Calculated properties

revPBE+D3(BJ) run on SbInSe2Te, 2D sheet (remark: doubtful) finished: valence band maximum below the vacuum level = 4.84 eV
LDA run on CuSbCl4 (C2/m, No. 12) finished: lowest zone-centre optic mode frequency (negative when imaginary) = -34.23 cm⁻¹
GGA-PBEsol run on ZrAg (Pm-3m) finished: density = 8.474 g cm⁻³, ⟨d_NN⟩ = 2.937 Å, a-axis length = 3.392 Å, closest interatomic contact involving silver = 2.937 Å
GGA-PBE run on TiZrCaPbO6 (F-43m, No. 216) finished: average electron effective mass = 0.67 m_e
GGA-PBEsol run on D019 InTi3 (P63/mmc, No. 194) (remark: doubtful: differences from other cells or methods may come from unequal k-meshes, smearings or other settings) finished: lowest zone-centre optic mode frequency (negative when imaginary) = 83.99 cm⁻¹
GGA-PBEsol run on Mn2BaSb2 (I4/mmm, No. 139) finished: largest atomic spin magnetic moment = 3.511 μB [lab value: ordered moment = 3.83 μB (for Mn, at 6 K, by neutron diffraction, on a single crystal)]
GGA-PBE run on Cs2GeCl3I3 (R3m, No. 160) finished: formation energy from the elements = -1.36 eV/atom
revPBE run on Mg2AuNi (P4/mmm, No. 123), -0.5% biaxial strain parallel to (110) finished: volume per atom = 16.6 A^3/atom
SCAN run on Mo2GeC (P-4m2, No. 115) finished: electronic DOS in a window of about ±0.2 eV centered on the Fermi energy = 0.594 states/eV per atom, average Fermi velocity = 3.955 10⁵ m/s
GGA-PBE run on Zr4HfC2O3 (R-3m, No. 166), lattice fixed to that of HfZr4C2N3 finished: ⟨d_NN⟩ = 2.269 Å, mean distance between the oxygen site and the 6 closest atoms = 2.353 Å
r²SCAN run on Ag2TaNbO6 (R-3) finished: lowest zone-centre optic mode frequency (negative when imaginary) = -128.1 cm⁻¹, average high-frequency dielectric constant = 6.491, zero-frequency electronic refractive index (directional average) = 2.548
GGA-PBEsol run on Pb3SnTi2O9 (Cmmm), at 1.5 GPa (remark: doubtful) finished: average electron effective mass = 1.17 m_e